Calculated properties

When a sheet of C (+1% uniaxial strain in its plane, at right angles to a shortest lattice vector, other dimensions held) is calculated with DFT (LDA) (remark: doubtful: the k-mesh, or the interpolation on it, may be too coarse; without LO-TO splitting), the top zone-centre optical mode is 1588 cm⁻¹. We ran MACE-MPA-0 (machine-learned potential) on V2NbC3 (space group P-3m1) and found that its formation energy per atom is -0.44 eV per atom. When InN (space group F4̄3m, no. 216) (under biaxial strain of -3% in the (001) plane, other dimensions fixed) is calculated with HSEsol, the calculated energy gap is 0.66 eV. When unstrained InN (zincblende, F-43m) is measured, the band gap is 0.61 eV (direct). When AlP2N3 (space group P-6m2) is calculated with DFT (LDA), the electronic DOS in a window of about ±0.4 eV centered on the Fermi energy is 0.285 states/eV per atom. When In₂AlSb₃ (space group Imm2, no. 44) is calculated with DFT-PBEsol, the lowest ω_opt(Γ) (< 0 if imaginary) is 39.70 cm⁻¹. When Al₂InGaSe₆ (space group P3̄m1, no. 164) is calculated with PET-MAD-S 1.6 (machine-learned potential), the shear modulus (VRH average) is 16.65 GPa, the Young's modulus (Voigt–Reuss–Hill average) is 43.20 GPa, the c11 is 79.21 GPa, the c12 is 38.54 GPa, the c13 is 19.04 GPa and the c33 is 38.75 GPa. We ran DFT (r2SCAN) on RbH₂PO₄ (space group P2₁/m, no. 11) and found that its volume is 13.1 Å3/atom. Measurements on it find a volume of 13.58 Å³/atom (diffraction). When Be₄SeTe₃ (space group P4̄m2, no. 115) is calculated with DFT-PBEsol, the elastic Debye temperature θD is 352.5 K. We ran DFT-PBEsol on TlInS₂-III ((112̄0) plane strained biaxially by +2%) and found that its lowest ω_opt(Γ) (< 0 if imaginary) is 30.72 cm⁻¹. We ran SCAN on WZ InAs and found that its volume is 28.2 Å3/atom. Experiment gives InAs (F-43m) a volume of 27.79 Å³/atom (diffraction). When an atomically thin sheet of Bi₂S₃ (+1.2% equibiaxial in-plane strain) is calculated with SevenNet-0 (machine-learned potential), the strain energy Es is 1.873 meV/atom and the avg. in-plane σ2D (tension > 0) is 0.858 N/m. When Li₂PBiO₆ (space group R3, no. 146) is calculated with mBJ, the me* is 0.83 m_0. We ran DFT-PBEsol on KBiO₂ (space group R3̄m, no. 166) and found that its formation energy per atom is -1.33 eV per atom. When Pb₃Ti₂SnO₉ (space group P4mm, no. 99) (under biaxial strain of -2.4% in the (001) plane, other dimensions fixed) is calculated with DFT-PBEsol, the calculated energy gap is 1.52 eV. When In₃Ga (space group Cmmm, no. 65) ((100) plane strained biaxially by -1.5%) is calculated with DFT (r2SCAN) (remark: doubtful), the average electron speed at the Fermi level is 11.98 10⁵ m/s and the strain energy Es is 2.893 meV/atom. When W₂Mo₂S₅Se₃ (space group Cm, no. 8) is calculated with GFN1-xTB (tight binding), the me* is 0.87 m_0. When Ta4Nb4As3P5 (space group Pm) is calculated with r2SCAN+rVV10, the calculated energy gap is 0.00 eV. When Ti3Si5C8 (space group P-4) is calculated with PET-OMAD-S (machine-learned potential), the formation energy per atom is -0.08 eV per atom. When Al₂PbSnO₆ (space group Pmm2, no. 25) (lattice fixed to that of Sc₂PbSnO₆) is calculated with DFT-PBEsol, the average distance from each atom to its closest neighbor is 1.945 Å and the ⟨d⟩ from the Al site to its 6 NNs is 2.161 Å. When Pt2MnGa (space group Fm-3m) is calculated with DFT-PBEsol, the volume is 14.5 Å3/atom. When WMoS₂Se₂ (space group P6̄m2, no. 187) ((0001) plane strained biaxially by -1.5%) is calculated with GW (G0W0 from PBE), the calculated smallest valence-to-conduction band gap at the same k-point is 1.823 eV. Experiment gives WMoS2Se2 (alloy, P63/mmc) an optical gap of 1.74 eV (nanostructure, UV-Vis absorbance). When an atomically thin sheet of MnBiSbTe₄ is calculated with DFT-PBEsol, the E_vac − E_VBM is 4.47 eV. When Nb₈AsP₇ (space group C2, no. 5) (+0.5% uniaxial strain parallel to [100]) is calculated with DFT-PBE, the strain energy Es is 0.428 meV/atom and the uniaxial stress (tension positive) is 1.798 GPa. We ran DFT-PBEsol on a sheet of SnZrTiS6 and found that its me* is 0.50 m_0.